Comparing methods with experiment: volume

MoPt2 (Immm). Calculations give 15 Å³/atom with vdW-DF-cx, 15.11 Å³/atom with r2SCAN meta-GGA, 14.9 Å³/atom with HSE06 hybrid DFT, 15.38 Å³/atom with DFT (PBE) and 14.86 Å³/atom with DFT (PBEsol). Measurements give 14.77 Å³/atom (diffraction) and 15.06 Å³/atom (diffraction).

Ca3FeRhO6 (R-3c). Calculations give 11.81 Å³/atom with HSE06 hybrid DFT, 11.83 Å³/atom with r2SCAN+U, 12.15 Å³/atom with PBE+U and 11.81 Å³/atom with r2SCAN meta-GGA. Experiment gives 11.94 Å³/atom (diffraction).

CBr2Se4 (Pna21). Calculations give 26.6 Å³/atom with r2SCAN+rVV10, 26.95 Å³/atom with r2SCAN+D3(BJ), 28.82 Å³/atom with HSE06+D3, 26.48 Å³/atom with PET-OMat-S+D3(BJ) (machine-learned potential) and 26.98 Å³/atom with rVV10. Measurements give 26.82 Å³/atom (diffraction).

abhurite (Sn21O6(OH)14Cl16). Calculations give 18.28 Å³/atom with r2SCAN meta-GGA. In the lab it is 17.97 Å³/atom (diffraction).

Rb2KMoF6 (Fm-3m). Calculations give 19.58 Å³/atom with DFT (PBE), 18.62 Å³/atom with r2SCAN meta-GGA and 18.73 Å³/atom with r2SCAN+U. Measurements give 17.69 Å³/atom (diffraction).

SmHP4O12 (P-1). Calculations give 12.88 Å³/atom with r2SCAN meta-GGA. In the lab it is 12.72 Å³/atom (diffraction).

C6H13ClN2 (Cmc21). Calculations give 7.316 Å³/atom with DFT-LDA, 9.317 Å³/atom with MACE-MPA-0+D3(BJ) (machine-learned potential), 7.989 Å³/atom with r2SCAN+D4, 8.179 Å³/atom with HSE06+D3(BJ) and 8.052 Å³/atom with rVV10. Experiment gives 8.63 Å³/atom (295 K, diffraction).

C12H14FeN4O6 (P-1). Calculations give 9.2 Å³/atom with r2SCAN+rVV10. Experiment gives 9.95 Å³/atom (298 K, diffraction).

C4H11NO2 (P21/c). Calculations give 7.4 Å³/atom with r2SCAN+rVV10, 7.493 Å³/atom with r2SCAN+D3(BJ), 7.514 Å³/atom with HSE06+D3(BJ), 7.603 Å³/atom with rVV10 and 7.301 Å³/atom with CHGNet 0.3.0+D3(BJ) (machine-learned potential). In the lab it is 7.95 Å³/atom (200 K, diffraction).

BaCu2Ge2O7 (Pnma). Calculations give 13.89 Å³/atom with r2SCAN meta-GGA and 13.91 Å³/atom with r2SCAN+U. Measurements give 13.83 Å³/atom (diffraction).

WOCl4 (I4). Calculations give 30.72 Å³/atom with PBE0, 25.55 Å³/atom with PET-OMATPES (a learned potential that was trained on r2SCAN), at its own relaxed structure and not DFT's, 30.93 Å³/atom with DFT (PBE), 25.24 Å³/atom with r2SCAN meta-GGA and 25.18 Å³/atom with DFT (PBEsol). Measurements give 23.94 Å³/atom (diffraction).

Cs (Im-3m). Calculations give 95.56 Å³/atom with DFT-LDA, 122.1 Å³/atom with PBE0, 123.1 Å³/atom with r2SCAN meta-GGA, 108.4 Å³/atom with DFT (PBEsol) and 116.7 Å³/atom with DFT (PBE). Experiment gives 110.45 Å³/atom (5 K, diffraction) and 111.66 Å³/atom (78 K, diffraction).